Calculated properties

formula; symmetry; case; observed; theory; remark; highest zone-center phonon frequency [cm-1]
AsI3; -; nanosheet; -; PW91; without LO-TO splitting; 214
ScLaBiAlO6; R3; -; -; DFT (PBE); without LO-TO splitting; 585
IrCo2NiSi8; C2/m; -; -; MACE-MPA-0 (machine-learned potential); without LO-TO splitting; 371
InN; F-43m; -; InN (F-43m): highest zone-centre phonon = 457 cm⁻¹ (film, Raman scattering); DFT (PBEsol); without LO-TO splitting; 451
B2PN; -; nanosheet, strained +1.5% along both in-plane axes; -; DFT (PBEsol); without LO-TO splitting; 1181
calcite-type AlBO3; -; -; -; DFT (PBEsol); without LO-TO splitting; 1246
Cu3Au-type ZrIr3; -; -; -; r2SCAN meta-GGA; without LO-TO splitting; 206
TaAsO; P21/c; -; -; MACE-MPA-0 (machine-learned potential); without LO-TO splitting; 439
Al7PAs5Sb; R3m; -; -; PET-OMAD-S (machine-learned potential); without LO-TO splitting; 432
SiGe; R3m; -; Si0.5Ge0.5 (diamond-type random alloy, Fd-3m): highest zone-centre phonon = 490 cm⁻¹ (film, 300 K, Raman scattering); PET-MAD-S 1.6 (machine-learned potential); without LO-TO splitting; 462
Ga2AlPAs2; P3m1; +1.5% (11-20) biaxial strain; -; DFT (PBEsol); without LO-TO splitting; 404
Na2ZnHfO4; C2/m; +1.2% shear strain between [010] and [100]; -; SevenNet-l3i5+D3(BJ) (machine-learned potential); without LO-TO splitting; 603
YCd4BiO4; P4/mmm; -; -; SevenNet-l3i5 (machine-learned potential); without LO-TO splitting; 407
ThO2; Fm-3m; -2% biaxial strain in the (001) plane; unstrained ThO2 (Fm-3m): highest zone-centre phonon = 465.7 cm⁻¹ (Raman); PBEsol+D3(BJ)-ATM; without LO-TO splitting; 491
SrCaSn2O6; Imm2; -; -; DFT-LDA; without LO-TO splitting; 748
K2ClBr; R-3m; -3% (0001) biaxial strain; -; DFT (PBEsol); without LO-TO splitting; 156
ScTlS2; P63/mmc; +1% (10-10) biaxial strain; -; r2SCAN meta-GGA; without LO-TO splitting; 365
trigonal Te; P3121; +2.25% uniaxial strain along [1-100]; unstrained Te (hexagonal (trigonal) tellurium, P3121): highest zone-centre phonon = 141.1 cm⁻¹ (Raman); PBE+D3; without LO-TO splitting; 128
TaSi5Ge6; P-4m2; -; -; PET-OMAD-S (machine-learned potential); without LO-TO splitting; 399
Hg3S2Se; Cm; -; -; MACE-MPA-0 (machine-learned potential); without LO-TO splitting; 248
B1 RbCl; -; external pressure of 1.5 GPa; RbCl (Fm-3m): highest zone-centre phonon = 118 cm⁻¹ (film, far-infrared transmission); MS2; without LO-TO splitting; 141
ScSbSeTe2; -; nanosheet, strained +2.4% along both in-plane axes; -; PET-OMAD-S (machine-learned potential); without LO-TO splitting; 237
Zr2SSe3; P-3m1; -; -; GFN1-xTB (tight binding); "doubtful: it relaxed to a cell whose proportions differ from the given one's by over 8%; without LO-TO splitting"; 285
Mg2SiCO6; R32; -; -; SevenNet-l3i5+D3(BJ) (machine-learned potential); without LO-TO splitting; 1311
CSi3; P-4m2; -; -; PET-OMat-S (machine-learned potential); without LO-TO splitting; 635
cubic CdTe; -; in the HgTe lattice; unstrained CdTe (F-43m): highest zone-centre phonon = 141 cm⁻¹ (Raman scattering); DFT (PBEsol); without LO-TO splitting; 137
CrOBr; -; nanosheet, in the CrOCl lattice; -; DFT (PBEsol); without LO-TO splitting; 607
MgHg2STe2; P3m1; -; -; MACE-MPA-0 (machine-learned potential); without LO-TO splitting; 305
MoSe2; -; sheet, +2.4% uniaxial strain in its plane, at right angles to a shortest lattice vector; -; TPSS; without LO-TO splitting; 347
B2NAs; P-4m2; on the lattice of B2NP; -; MACE-MPA-0 (machine-learned potential); "doubtful: it relaxed to a cell whose proportions differ from the given one's by over 8%; without LO-TO splitting"; 851
gray selenium (Se); -; +0.8% (10-10) biaxial strain; unstrained Se (trigonal selenium, P3121): highest zone-centre phonon = 237 cm⁻¹ (single crystal, A1, Raman); PET-OMat-S+D3(BJ) (machine-learned potential); without LO-TO splitting; 206
HfSSe; C2/m; [010]–[001] shear strain: +2.25%; -; PBE+D3(BJ); without LO-TO splitting; 309